First-principles data

[DFT (PBEsol)] FePd2Ni3 (space group No. 99): volume = 12 Å³ per atom
[BLYP] HfSiO4 (space group No. 65): volume = 11 Å³ per atom [measured: HfSiO4 (I41/amd): volume 10.73 Å³/atom (diffraction)]
[SevenNet-l3i5 (machine-learned potential)] KBiO3 (space group No. 167): volume = 16 Å³ per atom
[r2SCAN meta-GGA] ordered Ga0.2In0.8P0.8As0.2 (space group No. 160): volume = 25 Å³ per atom
[PET-OMAD-S (machine-learned potential)] ordered Mg0.5Cd0.5S0.5Te0.5 (space group No. 156), +3% biaxial strain in the (0001) plane: volume = 29 Å³ per atom
[WC] Pb3ZrTi2O9 (space group No. 25): volume = 13 Å³ per atom
[PET-MAD-S 1.6 (machine-learned potential)] tetragonal CaTiO3 (space group I4/mcm), +0.75% uniaxial strain along [100]: volume = 11 Å³ per atom [measured: unstrained CaTiO3 (I4/mcm): volume 11.76 Å³/atom (298 K, diffraction)]
[DFT (PBE)] ordered In0.25Ga0.25Al0.5N (space group No. 8), +1.6% biaxial strain in the (001) plane: volume = 12 Å³ per atom
[DFT (PBEsol)] stannite Cu2ZnSnSe4, +1.5% biaxial strain in the (100) plane: volume = 23 Å³ per atom [measured: unstrained Cu2ZnSnSe4 (I-42m): volume 22.93 Å³/atom (diffraction)]
[DFT-LDA] GaBN2 (space group No. 160), at 20 GPa: volume = 8 Å³ per atom
[PET-OMAD-S (machine-learned potential)] Rb2TeO3 (space group No. 12), -2% biaxial strain in the (010) plane: volume = 23 Å³ per atom [measured: unstrained Rb2TeO3 (C2/m): volume 22.73 Å³/atom (diffraction)]
[CHGNet 0.3.0 (machine-learned potential)] Mo, at 3 GPa: volume = 16 Å³ per atom [measured: Mo (Im-3m) at ambient pressure: volume 15.57 Å³/atom (diffraction)]